DFT results

[r²SCAN+D3(BJ)-ATM] C12H4F4Cl2Se2 in P-1 (remark: doubtful): hole effective mass (harmonic mean over directions) = 1.033 m_0
[DFT-PBEsol] Ti3Rh2Cu2Al in #25, +0.8% equibiaxial strain in (001): volume per atom = 14.4 Å³ per atom
[B3LYP] vanadyl difluoride (VOF2) in #44, up-down-up-down spin configuration: net spin moment = 0.00 μB per atom
[PET-OMat-S (machine-learned potential)] tin(II) selenide (SnSe) in #87, +0.8% equibiaxial strain in (001): volume per atom = 36.3 Å³ per atom; vs experiment: unstrained SnSe (Fm-3m): volume 27.27 Å³/atom (diffraction)
[DFT (LDA)] MnCoAl4O8 in #216 (remark: not the ground state): net spin moment = 0.57 μB per atom
[evGW0@r²SCAN] alpha-Bi2O3 in P21/c: calculated E_gap = 3.23 eV; vs experiment: band gap 2.8 eV (approximate)
[HSE12s] sulphur (S) in #2, at a pressure of 1 GPa: calculated E_gap = 3.20 eV; vs experiment: S (Fddd) at ambient pressure: band gap 2.5 eV
[LDA+SOC] BaPt2As in I-42d: electronic DOS in a window of about ±0.2 eV centered on the Fermi energy = 0.376 states/eV per atom
[DFT-HSE06] Ba2Al2O5 in P4/mmm, at 5 GPa: m_e* = 0.66 m_0
[PBEsol+SOC] Mn2Fe3Pt2Ni3 in #123 (remark: doubtful): electronic DOS in a window of about ±0.2 eV centered on the Fermi energy = 0.853 states/eV per atom, maximum spin magnetic moment on a single atom = 3.245 μB, magnitude of the largest atomic orbital magnetic moment = 0.063 μB
[HSE12] MgCd3Te4 in P-4m2: calculated E_gap = 2.18 eV
[DFT-r2SCAN] Ta3TiMn8In4 in Pm-3m (remark: doubtful): net spin moment = 1.38 μB per atom
[rev-vdW-DF2] Ta4IrCu3 in Pmmm, +0.75% uniaxial strain along [010]: electronic DOS in a window of about ±0.2 eV centered on the Fermi energy = 0.752 states/eV per atom
[DFT-HSE06] LuScCu2O2Se2 in P4mm: calculated E_gap = 2.33 eV
[DFT-r2SCAN] SrPbHf2O6 in #44, -1.5% equibiaxial strain in (100): photon energy at which the absorption coefficient reaches 10 μm⁻¹ = 4.424 eV, R at 589 nm = 15.22 %, RI at 589 nm = 2.279, imaginary refractive index (589 nm) = 0.000, RI at 193 nm = 2.640, imaginary refractive index (193 nm) = 1.290
[DFT (LDA)] CoCuO4 in I41md: electronic DOS in a window of about ±0.4 eV centered on the Fermi energy = 0.769 states/eV per atom, degree of spin polarisation around E_F = -13.20 %, maximum spin magnetic moment on a single atom = 0.893 μB